How well do first-principles methods describe NaSnN (P63mc)?

### Volume
| source | value | notes |
|---|---|---|
| DFT (PBEsol) | 17.33 Å³/atom | calculated |
| PBEsol+D3 | 16.79 Å³/atom | calculated |
| rev-vdW-DF2 | 17.61 Å³/atom | calculated |
| HSE06+D3 | 16.41 Å³/atom | calculated |
| MACE-MPA-0+D3(BJ) (machine-learned potential) | 17.19 Å³/atom | calculated |
| PET-OMAD-S (machine-learned potential) | 17.36 Å³/atom | calculated |
| PET-MAD-S 1.6 (machine-learned potential) | 17.59 Å³/atom | calculated |
| DFT (LDA) | 16.58 Å³/atom | calculated |
| DFT (PBE) | 18.02 Å³/atom | calculated |
| DFT (r2SCAN) | 17.43 Å³/atom | calculated |
| r2SCAN+D3(BJ) | 17.05 Å³/atom | calculated |
| PET-OMat-S+D3(BJ) (machine-learned potential) | 17.28 Å³/atom | calculated |
| r2SCAN+rVV10 | 17.19 Å³/atom | calculated |
| HSEsol | 16.97 Å³/atom | calculated |
| lab | 17.44 Å³/atom | 220 K, diffraction |

### Lattice constant a
| source | value | notes |
|---|---|---|
| r2SCAN+D3(BJ) | 3.317 Å | calculated |
| DFT (r2SCAN) | 3.333 Å | calculated |
| DFT (PBEsol) | 3.321 Å | calculated |
| lab | 3.331 Å | 220 K, diffraction |

### Lattice constant c
| source | value | notes |
|---|---|---|
| DFT (r2SCAN) | 10.86 Å | calculated |
| r2SCAN+D3(BJ) | 10.73 Å | calculated |
| DFT (PBEsol) | 10.88 Å | calculated |
| lab | 10.892 Å | 220 K, diffraction |